Simulation summary

AgN3W2 [P63mc, No. 186] / the learned potential PET-MAD, at its own relaxed structure and not DFT's / volume after relaxation with a machine learning potential 11.35 Å³/atom / MLFF-predicted E_form after MLFF relaxation -0.252 eV atom⁻¹ / energy relative to competing phases from a machine-learning potential at its own optimized geometries 156 meV atom⁻¹
Ga9Ir2 [Pc, No. 7] / DFT-r2SCAN / volume 16.4 Å³/atom [experimental value: volume = 16.48 Å³/atom (diffraction)]
CoSbTe [P21/c, No. 14] / r²SCAN+rVV10 / density 8.26 g/cm3 / signed distance to the hull of all other phases (positive above) -23 meV atom⁻¹ / atomization energy per atom 3.63 eV atom⁻¹ / DOS at the Fermi level 0.21 per eV per atom [experimental value: CoSbTe (marcasite type, Pnnm): density = 8.11 g/cm³ (298 K, X-ray density)]
S4TaTl3 [I-43m, No. 217] / DFT-HSE06 / computed VBM–CBM gap 3.23 eV [experimental value: band gap = 2.6 eV]
CoRbS2 [C2/c, No. 15] / r²SCAN+rVV10 / max. atomic moment 2.39 μB / spontaneous magnetization 0.12 T / min(E_non-FM) − EFM -97 meV per magnetic atom
BeLaRh3 [Pm-3m, No. 221] / DFT-r2SCAN / volume 16.1 Å³/atom
neutral VV center in 3C-SiC with a back Sn atom under (−2, −2, −2)% strain / VASP (PBE) / axial zero-field splitting (ZFS) constant D 1789 MHz / ZFS parameter E 73.4 MHz
CsPaO3 [C2/m] / DFT-HSE06 / computed VBM–CBM gap 4.99 eV
BAs grown in a hydrogen ambient (10^−1 bar, 900 °C, anion share 0.5) with Be at a doping level of 10^18.78 cm⁻³ and given a post-growth anneal at 700 °C / VASP (PBEsol with hybrid band edges) (remark: in holes, at the solubility limit) / log10 doping limit (cm⁻³) 19.22
tetragonal ErLiO2 / DFT-PBEsol / Hubbard-I promotion energy of an f electron into empty conduction states 6.2 eV
N4Zr3 [P21/m, No. 11] / DFT-r2SCAN / volume 14.1 Å³/atom [experimental value: N4Zr3 (I-43d): volume = 10.94 Å³/atom (diffraction)]
RuSbTh [F-43m, No. 216] / DFT-PBE / volume 25.1 Å³/atom
CuO4P [C2/c, No. 15] / DD-r²SCANH with spin-orbit coupling / computed VBM–CBM gap 2.61 eV
BCl3, 120 °C / our DFT code (PBE-D3) / transition-state (TS) energy for the reaction on oxide 0.21 eV / energy of reaction on the oxide -0.57 eV / common logarithm of the selectivity for the oxide surface -4.25 / log₁₀ of the saturation dose for coating the hole, in Pa·s 1.32
AuBiCa [F-43m, No. 216], (110)-oriented surface / r²SCAN+rVV10 / surface energy σ 0.86 J m-2
Hf2Ni2Sn [P42/mnm, No. 136] / DFT-r2SCAN / volume 16.6 Å³/atom
spinel Al2CdS4 / DFT-r2SCAN / volume 19.5 Å³/atom [experimental value: Al2CdS4 (I-4): volume = 22.82 Å³/atom (diffraction)]
BaCu4Sr [P6/mmm, No. 191], (0001)-oriented surface / DFT-r2SCAN / surface energy σ 0.81 J m-2
Ga2MgTe4 [R-3m, No. 166] / r²SCAN+rVV10 / net magnetic moment μ 0.00 μ_B/atom
CuO2Rh [P63/mmc, No. 194] / DFT-r2SCAN / volume 11.7 Å³/atom [experimental value: CuO2Rh (R-3m): volume = 11.71 Å³/atom (diffraction)]
CdNTi2 [P63/mmc, No. 194] / DFT-r2SCAN / volume 14.3 Å³/atom
Ag3CsTe2 [C2/m, No. 12], (001)-oriented surface / r²SCAN+rVV10 / surface energy σ 0.33 J m-2
T2-B2Mo5Si / DFT-r2SCAN / volume 12.6 Å³/atom [experimental value: volume = 12.46 Å³/atom (diffraction)]
SbTi2 [I4/mmm, No. 139] / r²SCAN+rVV10 / net magnetic moment μ 0.00 μ_B/atom
Dy5Pd2Sb [I4/mcm, No. 140] / DFT-r2SCAN (remark: 4f moments left out) / net magnetic moment μ 0.00 μ_B/atom
MoS2: monolayer MoS2 with 2 O and 2 H added, and 2 S removed, structure 5e2f5c / our DFT code (PBEsol) / energy relative to the starting structure -2.21 eV
fluorite-type ScH2 [Fm-3m], (111) surface / r²SCAN+rVV10 / surface energy σ 1.05 J m-2
10^18.5 cm⁻³ As-doped MoSe2 from growth at 650 °C and anion share 0.3 / VASP (PBEsol) / log10 of the p-type carrier density in 1/cm³ 18.09 / EA − EV 0.0894 eV / log₁₀ of the solute saturation concentration in cm⁻³ 19.04 / dopant supersaturation -0.135 eV
Pd3Zn/Rh(111) under −1% strain at 285 °C / RPBE / lowest energy of exchange with the subsurface layer 0.51 eV / E_ads(CO) -1.27 eV
Mg3ZnO4 [I4/mmm] / DFT-r2SCAN / density 4.46 g/cm3 / signed distance to the hull of all other phases (positive above) 22 meV atom⁻¹ / atomization energy per atom 4.86 eV atom⁻¹
CdRh2S4 [Fd-3m, No. 227] / DFT-HSE06 / computed Eg (direct) 2.13 eV
60 nm Ga-doped Ge (1.5×10²⁰ cm⁻³) on As-doped Ge (1×10¹⁸ cm⁻³) after annealing at 750 °C for 40 s / VASP (r²SCAN) with the Fermi model / N_active at the surface 15.0 10¹⁹ cm⁻³